Calculated properties

LiBa4Ga5Se12 (space group P-421c) was studied in vdW-DF3-opt2, where its average volume per atom equals 27.6 A^3/atom. In experiments on LiBa4Ga5Se12 (P-421c), the volume is 27.35 Å³/atom (93 K, diffraction).
rock-salt CaTe was studied in hybrid DFT (HSE06), where its average volume per atom equals 32.5 A^3/atom. In the lab, it shows a volume of 31.93 Å³/atom (diffraction).
Within B3LYP, monoclinic Sr₂CaWO₆ (r2SCAN-optimized structure) is found to have a computed lowest direct bandgap of 5.02 eV. As measured, it has a band gap of 3.51 eV (double perovskite, powder, optical gap quoted from earlier work).
Within BLYP, Nb₂AlC MAX phase is found to have a C33 of 261 GPa, a C44 of 122 GPa and a C66 of 99.7 GPa.
Within BLYP, beta-Nb₃Br₈ (remark: it relaxed far from the starting structure) is found to have a lattice constant a of 7.323 Å and a unit-cell parameter c of 72.672 Å. When it is measured, a = 7.08, c = 38.975 Å (β).
Within r2SCAN+U with independent particles and HSE06's gap, where absorption reaches 1 per μm, ilmenite NiTiO₃ (at the r2SCAN+U geometry) is found to have a computed optical bandgap (Eg^opt) of 4.30 eV.
Within SCAN, Nd₂Te₃ (space group Pnma, #62) is found to have a ΔEf of -1.64 eV atom⁻¹. Experiment gives Nd2Te3 (phase not stated) a formation enthalpy of -1.65 eV/atom (298 K).
Within r2SCAN+D4, rock-salt NaCl (space group Fm3̄m, #225) is found to have a highest Γ-point phonon frequency including LO-TO splitting of 265 1/cm and a longitudinal-optical (LO) phonon frequency at the Brillouin zone center of 265 1/cm. In the lab, NaCl (Fm-3m) shows a zone-centre LO phonon of 264 cm⁻¹ (rock-salt, single crystal, from assignment of second-order Raman spectra).
Within DFT-PBEsol, mullite-type Bi₂Ga₄O₉ is found to have a computed lowest direct bandgap of 2.88 eV. Measurements on it find a band gap of 2.75 eV (powder).
NaB₁₅ (space group Imma, #74) (HSE06-optimized structure) was studied in G0W0@HSE06, where its computed lowest direct bandgap equals 0.87 eV.
Within rev-vdW-DF2, SmAlO₃ perovskite is found to have a compression modulus of 189 GPa. Experiment gives SmAlO3 (Pnma) a bulk modulus of 198 GPa (orthorhombic perovskite, Brillouin scattering).
Within revPBE, spinel HgCr₂Se₄ is found to have an average volume per atom of 23.7 A^3/atom.
Within r2SCAN+rVV10, SiI₄ (space group Pa3̄, #205) is found to have an energy required to separate the solid into free neutral atoms of 2.53 eV atom⁻¹. In the lab, it shows a cohesive energy of 2.18 eV per atom (heats of formation).
Within PBE+D3, Ag₂Nb(S₂)(P₂S₆) (space group Pnma, #62) is found to have a lattice constant a of 12.039 Å, a lattice parameter b of 26.486 Å and a unit-cell parameter c of 6.706 Å. Experimentally, it has a = 12.219, b = 26.372, c = 6.752 Å (diffraction, on the paper's own axes).
RhAs₃ (space group Im3̄, #204) was studied in hybrid DFT (HSE06), where its ΔEf equals -0.60 eV atom⁻¹.
CaSnO₃ (space group Pnma, #62) was studied in rVV10, where its average volume per atom equals 12.9 A^3/atom. As measured, it has a volume of 12.42 Å³/atom (diffraction).
Within DFT-PBEsol, high-temperature Ru₂Ge₃ is found to have a ΔEf of -0.38 eV atom⁻¹.
Within DD-RSH-CAM with spin-orbit coupling, BiTeI (space group P3m1, #156) (after r2SCAN+rVV10 structural relaxation) is found to have a computed bandgap energy of 0.61 eV. In the lab, it shows an optical gap of 0.46 eV (E parallel to c, possibly direct transition).
Cs2PdSe8 (space group I41/acd) (on the r2SCAN+rVV10 structure) was studied in B3LYP, where its computed lowest direct bandgap equals 2.42 eV.
Within B3LYP, Tl₄CdI₆ (space group P4/mnc, #128) (remark: it relaxed far from the starting structure) is found to have a computed lowest direct bandgap of 3.54 eV. In experiments on it, the band gap is 2.8 eV (direct).
wurtzite ZnS (space group P6₃mc, #186) was studied in AM05, where its compression modulus equals 75 GPa. Measurements on it find a bulk modulus of 76 GPa (single crystal).
Within PBE0, Ce15B8N25 (space group R-3c) is found to have a lattice constant a of 14.320 Å and a unit-cell parameter c of 20.791 Å. In the lab, it shows a = 14.5, c = 21.155 Å (diffraction).
half-Heusler MnNiSb was studied in DFT (r2SCAN), where its ΔEf equals -0.38 eV atom⁻¹.
D022 TaAl₃ (r2SCAN-optimized structure) was studied in RPA, where its ΔEf equals -0.35 eV atom⁻¹. In the lab, it shows a formation enthalpy of -95.3 kJ/mol, or -0.247 eV/atom (298 K, Knudsen effusion mass spectrometry).
Cs₂AgBiBr₆ (space group Fm3̄m, #225) was studied in DFT (r2SCAN), where its average volume per atom equals 36.5 A^3/atom.
rock-salt EuSe (space group Fm-3m) was studied in r2SCAN0, where its computed lowest direct bandgap equals 2.66 eV.
GdFeO3-type YTiO₃ was studied in LAK, where its ΔEf equals -3.52 eV atom⁻¹.
delta-Er₂S₃ (space group P2₁/m, #11) was studied in r2SCAN+D3, where its average volume per atom equals 22.7 A^3/atom. In the lab, it shows a volume of 22.95 Å³/atom (diffraction).
Within PBE+D3, spinel Ag₂MoO₄ (remark: D3 may have made this false) is found to have a static εr of 11.0. In the lab, it shows a static permittivity of 8.1 (polycrystal, microwave permittivity).
Within hybrid DFT (HSE06), C15 YIr₂ (space group Fd3̄m, #227) is found to have a lattice constant a of 7.517 Å. Experimentally, YIr2 (Fd-3m) has a = 7.5 Å (diffraction).
CsOH (space group Cmc2₁, #36) was studied in BLYP, where its ΔEf equals -1.30 eV atom⁻¹. In experiments on CsOH (Cmcm), the formation enthalpy is -416.2 kJ/mol, or -1.438 eV/atom (298.15 K).
CuSe₃Br (space group Pmna, #53) was studied in vdW-DF2, where its ΔEf equals -0.17 eV atom⁻¹.